* rhombohedral ordered Sn$_{0.2}$Ge$_{0.8}$ (space group R3m, No. 160), external pressure of 3 GPa: GFN1-xTB (tight binding) average volume per atom 25 Å³/atom
* tetragonal Ta$_{2}$CrIr (space group P4/mmm, No. 123), (001)-plane biaxial strain: -3.6%: PET-OMAD-S (machine-learned potential) average volume per atom 15 Å³/atom
* ScYPtGa (space group Amm2): GGA-PBEsol average volume per atom 20 Å³/atom
* alpha-PbBiVO$_{5}$, external pressure of 7.5 GPa: r²SCAN average volume per atom 14 Å³/atom
* orthorhombic W$_{2}$V$_{3}$ (space group Fmmm, No. 69): r2SCAN-L average volume per atom 15 Å³/atom
* hexagonal Ti$_{6}$NiAs$_{2}$ (space group P$\bar{6}$2m, No. 189): GGA-PBEsol average volume per atom 15 Å³/atom
* ZrNb2ReS8 (space group P3m1): rVV10 average volume per atom 20 Å³/atom
* rhombohedral MgSe$_{2}$ (space group R$\bar{3}$m, No. 166): SCAN average volume per atom 25 Å³/atom
* Ba3CaTa2O9 (space group P-3m1): OFR2 average volume per atom 15 Å³/atom
* tetragonal NaAgGa$_{2}$Te$_{4}$ (space group I$\bar{4}$, No. 82): GGA-PBEsol average volume per atom 32 Å³/atom
* rhombohedral ordered K$_{0.5}$Na$_{0.5}$PbBr$_{3}$ (space group R3, No. 146): PET-OMat-S+D3(BJ) (machine-learned potential) average volume per atom 35 Å³/atom
* orthorhombic TiSi (space group Cmcm, No. 63): GGA-PBEsol (remark: doubtful: it relaxed to a cell whose proportions differ from the given one's by over 8%) average volume per atom 15 Å³/atom
* trigonal CdZn$_{5}$S$_{4}$Se$_{2}$ (space group P3m1, No. 156), external pressure of 0.5 GPa: r²SCAN average volume per atom 21 Å³/atom
* HfNiC (space group P-62m): GGA-PBEsol average volume per atom 11 Å³/atom
* rhombohedral Na$_{2}$SrGeI$_{6}$ (space group R3, No. 146): r²SCAN average volume per atom 40 Å³/atom
* tetragonal CsCaP (space group P4/nmm, No. 129): optB88-vdW average volume per atom 34 Å³/atom
* cubic Sc$_{4}$PSe$_{3}$ (space group Pm$\bar{3}$m, No. 221), (111)-plane biaxial strain: -2%: HSE03 average volume per atom 19 Å³/atom
* SnHfO3 (space group R-3c): rSCAN average volume per atom 14 Å³/atom
* monoclinic MgV$_{2}$S$_{4}$ (space group C2/m, No. 12): SevenNet-l3i5 (machine-learned potential) average volume per atom 17 Å³/atom
* monoclinic ordered Cs$_{0.25}$Rb$_{0.25}$K$_{0.5}$I (space group P2/m, No. 10), external pressure of 1 GPa: SevenNet-0 (machine-learned potential) average volume per atom 47 Å³/atom
* tetragonal Mn$_{2}$C (space group I4/mcm, No. 140): GGA-PBEsol average volume per atom 8 Å³/atom
* monoclinic HfTi$_{2}$GeO$_{8}$ (space group C2/m, No. 12): OFR2 average volume per atom 11 Å³/atom
* orthorhombic W$_{3}$Mo$_{6}$Mn$_{2}$Cr (space group Imm2, No. 44): r²SCAN average volume per atom 15 Å³/atom
* rhombohedral CsScSeTe (space group R3m, No. 160): GGA-PBEsol average volume per atom 31 Å³/atom
* rhombohedral Sc$_{2}$O$_{3}$ (space group R$\bar{3}$, No. 148): r2SCAN-L average volume per atom 12 Å³/atom [experiment: Sc2O3 (Ia-3): volume 11.89 Å³/atom (296 K, diffraction)]
* tetragonal BaMg$_{4}$Ga$_{2}$Si (space group P4/mmm, No. 123): LDA average volume per atom 23 Å³/atom
* orthorhombic VNi$_{5}$ (space group Cmmm, No. 65): HISS average volume per atom 11 Å³/atom
* orthorhombic LaPd (space group Cmcm, No. 63): AM05 average volume per atom 25 Å³/atom
* rhombohedral YOCl: PBEsol+D3(BJ) average volume per atom 18 Å³/atom [experiment: YOCl (P4/nmm): volume 16.75 Å³/atom (diffraction)]
* R-Nb$_{2}$O$_{5}$ (space group C2/m, No. 12), under uniaxial strain of -1% in the [001] direction: r²SCAN average volume per atom 14 Å³/atom [experiment: unstrained Nb2O5 (C2/m): volume 14.64 Å³/atom (diffraction)]
* rhombohedral SrTe (space group R3m, No. 160): HSE average volume per atom 38 Å³/atom
* tetragonal BSb (space group P4$_{2}$/mnm, No. 136): GGA-PBEsol average volume per atom 19 Å³/atom